Calculated properties

crystal; space group; system; method; remark; result; experimental value
antiperovskite Na3OCl; -; +1.5% biaxial strain in the (001) plane, other dimensions held; PBEsol; -; calculated smallest direct gap 1.988 eV; -
BaSi; Cmcm; -; PET-OMAD-S (machine-learned potential); -; formation energy -0.46 eV/atom; formation enthalpy = -100 kJ/mol (give or take 0.03, by Knudsen effusion)
rhombohedral AlF3; -; -; PBEsol; -; volume 11.1 Å³/atom; volume = 10.90 Å³/atom (diffraction)
BeZnSe2; R3m; -; PBE; -; electron effective mass 0.16 m_e; -
ZrSiC2; R3m; -; PET-OMat-S (machine-learned potential); doubtful: the cell is unstable against strain in DFT; "shear modulus (Hill average) 54.07 GPa; Young's modulus (Hill average) 145.1 GPa; elastic constant C11 262.9 GPa; elastic constant C12 81.48 GPa; elastic constant C13 90.28 GPa; elastic constant C33 335.3 GPa"; -
BaAlGeH; P3m1; -; PET-OMAD-S (machine-learned potential); -; bulk modulus 47 GPa; -
AuCu3-type ScIn3; Pm-3m; -; PBEsol; -; volume 22.1 Å³/atom; volume = 22.18 Å³/atom (diffraction)
SiC; P3m1; +0.75% biaxial strain in the (0001) plane; PBE0@PBE; -; calculated smallest direct gap 3.976 eV; unstrained SiC (3C, F-43m): smallest direct gap = 6.0 eV (298 K)
HfSiC2; P3m1; -2.4% uniaxial strain along [1-100]; PBEsol; -; volume 12.9 Å³/atom; -
In; I4/mmm; +3% shear strain between [001] and [100]; PBEsol; doubtful: the k-mesh, or the interpolation on it, may be too coarse; "Drude plasma energy (mean over directions) 10.78 eV; resistivity times mean free path, ρλ (mean over directions) 6.940 10⁻¹⁶ Ω m²"; unstrained In (I4/mmm): plasma energy = 10.9 eV (unrestricted Drude plus two-Lorentz fit)
AgCu2Sn; P-6m2; -; PBE; -; "density of states within about 0.2 eV of the Fermi level 0.424 states/eV per atom; mean Fermi velocity 9.246 10⁵ m/s"; -
MgCdGe2O6; R3; -; LDA; -; volume 10.2 Å³/atom; -